Simulation summary

compound & symmetry & system & method & remark & result & measured \\
\hline
BiSbTa2O4S4 & - & sheet & WC & doubtful & VBM depth below vacuum 6.2 eV & - \\
ordered Sn$_{0.5}$Ge$_{0.5}$ & P6$_{3}$/mmc & - & PET-OMAD-S (machine-learned potential) & - & B$_{0}$ 60 GPa & - \\
TiHfSr$_{2}$O$_{6}$ & I4/m & +3.6% biaxial strain in the (001) plane & GLLB-SC & - & CBM effective mass 1.03 m₀ & - \\
pyrite-type SiP$_{2}$ & Pa-3 & - & rSCAN & - & atomic volume 16 Å³/atom & volume = 15.36 Å³/atom (diffraction) \\
AlPdAg$_{2}$ & F-43m & - & revPBE & - & DOS near E$_{F}$ (about ±0.2 eV) 0.335 states/eV per atom; mean Fermi velocity ⟨v$_{F}$⟩ 11.15 10⁵ m/s & - \\
SiO$_{2}$ & P6$_{2}$22 & - & PBE0@PBE & - & computed lowest direct bandgap 8.399 eV & SiO2 (P42/mnm): optical gap = 8.75 eV (single crystal, 290 K, optical absorption threshold) \\
GaInLu$_{3}$N$_{5}$ & R3m & - & DFT (PBE) & - & computed bandgap 1.2 eV & - \\
BiCu$_{2}$S$_{3}$ & P2$_{1}$/c & - & PET-OMat-S (machine-learned potential) & - & wavenumber of the lowest-lying optical phonon at the Brillouin zone centre (negative if imaginary) 31.09 cm-1 & - \\
In$_{2}$As$_{3}$Al$_{3}$N$_{8}$ & Pm & - & DFT (PBEsol) & - & hole conductivity effective mass (directional harmonic mean) 1.027 m₀ & - \\
Ga$_{2}$CuAuO$_{4}$ & P-6m2 & - & DFT (PBEsol) & - & E$_{form}$ -1.3 eV atom⁻¹ & - \\
ordered SnS$_{1.8}$Se$_{0.2}$ & - & 2D slab & HSE06@PBE & - & computed lowest direct bandgap 1.936 eV & - \\
Sn$_{2}$CdMgO$_{4}$ & Pm & - & DFT (LDA) & - & computed lowest direct bandgap 1.142 eV & - \\
stannite Cu2HgGeS4 & I-42m & -1% biaxial strain in the (001) plane & DFT (r2SCAN) & - & strain energy 1.176 meV/atom; average in-plane stress (tensile positive) -0.861 GPa & - \\
CaCO3 & Pnma & on the lattice of PbCO3 & DFT (LDA) & - & hole conductivity effective mass (directional harmonic mean) 2.829 m₀ & - \\
CoSrTeO$_{2}$ & P4/mmm & - & DFT (PBEsol) & - & computed bandgap 0.0 eV & - \\
PbTiO3 & Pm-3m & at 5 GPa & rev-vdW-DF2 & - & hole conductivity effective mass (directional harmonic mean) 0.420 m₀ & - \\
PdSe & P4$_{2}$/m & -2.4% uniaxial strain along [110] & DFT (PBEsol) & - & c-axis lattice parameter 6.961 angstrom; mass density 7.942 g cm⁻³; mean distance to the closest neighbouring atom 2.431 angstrom; shortest Se–neighbor distance in the first coordination shell 2.417 angstrom; longest center-to-vertex distance in the Se coordination polyhedron 2.452 angstrom; avg. transverse strain ε$_{T}$ 0.943 % & unstrained PdSe (B34, P42/m): a = 6.73, c = 6.91 Å; unstrained PdSe (P42/m): density = 7.8 g/cm³ \\
ZrAl$_{2}$MgO$_{6}$ & P4/mmm & - & DFT (PBEsol) & - & mass density 4.625 g cm⁻³; mean distance to the closest neighbouring atom 1.954 angstrom; unit-cell edge length a 3.604 angstrom; c-axis lattice parameter 7.337 angstrom; mean distance between the magnesium site and the 12 closest atoms 2.660 angstrom & - \\
In2GaAlP4 & Pm & - & DFT (PBE) & - & atomic volume 24 Å³/atom & - \\
Mn$_{3}$Ge & Pm-3m & - & AM05 & - & DOS near E$_{F}$ (about ±0.2 eV) 1.114 states/eV per atom; mean Fermi velocity ⟨v$_{F}$⟩ 1.904 10⁵ m/s; electron spin polarization in an energy window around E$_{F}$ 62.78 %; largest single-site spin moment (m$_{max}$) 1.652 Bohr magnetons; ΔE (vs. P63/mmc phase) 25.64 meV/atom & ordered moment = 0.87 μB (powder, for Mn, saturation magnetisation per Mn) \\
ordered TiGa$_{0.5}$Al$_{0.5}$ & Pmmm & +1% biaxial strain in the (001) plane & DFT (LDA) & - & DOS near E$_{F}$ (about ±0.2 eV) 0.859 states/eV per atom & - \\
Co3Cu & P-6m2 & - & PET-OMat-S (machine-learned potential) & - & wavenumber of the lowest-lying optical phonon at the Brillouin zone centre (negative if imaginary) 87.94 cm-1 & - \\
AlIn$_{2}$As$_{3}$ & P3m1 & - & PBE+D3 & - & atomic volume 27 Å³/atom & - \\
RbLuTe$_{2}$ & I4/mcm & - & SevenNet-0 (machine-learned potential) & - & atomic volume 41 Å³/atom & - \\